MACE-MPA-0 (machine-learned potential) run on ZrTi2Al2 [P4/mbm] finished: frequency of the lowest Γ-point optical mode (negative values denote imaginary frequencies) = 81.71 cm^-1
PET-OMAD-S (machine-learned potential) run on Sc2InAlN4 [R-3m], +0.75% biaxial strain in the (0001) plane finished: volume = 11 Å3/atom
r2SCAN+D3(BJ)-ATM run on SiCl2 (silicon(II) chloride) [Pnma] finished: volume = 28 Å3/atom; vs experiment: SiCl2 (C2/c): volume 30.35 Å³/atom (293 K, diffraction)
vdW-DF3-opt1 run on Ca2ZnGa [Fm-3m] (remark: without LO-TO splitting) finished: top zone-centre optical mode = 195 cm^-1
DFT-PBEsol run on MgSbSe2Br [C2/m] finished: volume = 25 Å3/atom
DFT-PBEsol run on In4Ga2P3As3 [Pmm2] finished: volume = 25 Å3/atom
DFT-PBEsol run on Ti2CuAg3 [P-6m2], -0.75% biaxial strain in the (11-20) plane finished: frequency of the lowest Γ-point optical mode (negative values denote imaginary frequencies) = 33.29 cm^-1
DFT (LDA) run on Nb3Te [Pm-3n] finished: volume = 18 Å3/atom
HSE06+BSE run on Si2N2O [Cmc21], -3% biaxial strain in the (010) plane finished: index of refraction n at a wavelength of 589 nm accounting for electron-hole attraction = 1.904; vs experiment: unstrained Si2N2O (sinoite, Cmc21): refractive index 1.74 (at 589 nm, least principal value)
DFT-r2SCAN run on fcc calcium metal finished: volume = 43 Å3/atom; vs experiment: volume 43.93 Å³/atom (298 K, diffraction)
PET-OMAD-S (machine-learned potential) run on SrAgGa [Imm2] finished: volume = 24 Å3/atom
GAM run on LaIrPt [P-6m2], on the lattice of LaIrNi finished: density of electronic states g(E) within roughly 0.2 eV on either side of the Fermi level = 0.391 states/eV per atom, average band velocity magnitude at EF = 1.932 10⁵ m/s
DFT-PBEsol run on Gd2S3-type yttrium sesquioxide finished: calculated bandgap = 2.7 eV; vs experiment: Y2O3 (cubic bixbyite, Ia-3): optical gap 5.71 eV (powder, diffuse reflectance)
DFT-HSE06 run on Li2PbSe3 [Imm2] finished: frequency of the lowest Γ-point optical mode (negative values denote imaginary frequencies) = 48.23 cm^-1
MS1 run on PdAgN2 [P6_3/mmc] finished: volume = 13 Å3/atom
DFT-r2SCAN run on Sc3NiCu2 [P4/mmm] finished: calculated bandgap = 0.0 eV
DFT-r2SCAN run on Pb2ZnSe3 [Cc] finished: volume = 30 Å3/atom
DFT-HSE06 run on BaSrMgB2S6 [Cm], +1% biaxial strain in the (100) plane finished: calculated bandgap = 2.6 eV
DFT-r2SCAN run on HfNbO4 [I4_1md] finished: density of electronic states g(E) within roughly 0.4 eV on either side of the Fermi level = 0.508 states/eV per atom
DFT-r2SCAN run on Ga3Al2N4Sb [Cm] finished: calculated bandgap = 0.0 eV
DFT-PBEsol run on CsKNa2Te2 [P4mm] finished: hole effective mass mh* harmonically averaged over directions = 0.910 mₑ, Hill-averaged shear modulus GH = 7.94 GPa, Young's modulus E in the Hill approximation = 20.65 GPa, single-crystal elastic constant C11 = 31.50 GPa, single-crystal elastic constant C12 = 6.78 GPa
DFT-PBEsol run on Ga4TeS3Se2 [Cm] finished: S-wave velocity of the polycrystalline material = 1.988 km s⁻¹, ΘD (elastic) = 220.4 K
HISS run on Na2MnSnCl6 [R3] (remark: without LO-TO splitting) finished: top zone-centre optical mode = 253 cm^-1
r2SCAN+SOC run on CsLi2F3 [I4/mmm] finished: E_f = -3.0 eV atom⁻¹
DFT-HSE06 run on SbSO [I4/mmm], +2% uniaxial strain along [110] finished: frequency of the lowest Γ-point optical mode (negative values denote imaginary frequencies) = -136.1 cm^-1
mBEEF run on LiCuHfBr6 [R3], +0.75% shear strain between [1-100] and [0001] finished: calculated bandgap = 2.1 eV
DFT (LDA) run on Ca6Al2O [C2/m] (remark: doubtful: it includes the strain energy of another functional's geometry) finished: E_f = -0.8 eV atom⁻¹
DFT-r2SCAN run on BaPdO3 [C2/m] (remark: doubtful) finished: effective mass of electrons = 1.16 mₑ
DFT (LDA) run on ZrTiC [Pmmn] (remark: doubtful: it includes the strain energy of another functional's geometry) finished: E_f = -0.6 eV atom⁻¹
DFT-r2SCAN run on Mo4B2SnGe [P-6m2] finished: theoretical density = 8.677 g cm⁻³, average nearest-neighbor distance = 2.326 Å, lattice parameter along the a axis = 3.217 Å, lattice constant c = 12.74 Å, avg. NN distance at the Mo site (3 neighbors) = 2.189 Å
r2SCAN+D3(BJ) run on BaZnF4 (barium zinc fluoride) [Cmcm] finished: one-third of the trace of the high-frequency dielectric tensor = 2.448, polarization-averaged long-wavelength refractive index = 1.565; vs experiment: BaZnF4 (Cmc21): refractive index 1.517 (at 530 nm, middle principal value)
WC run on InBPAs [Pmm2] finished: density of electronic states g(E) within roughly 0.2 eV on either side of the Fermi level = 0.206 states/eV per atom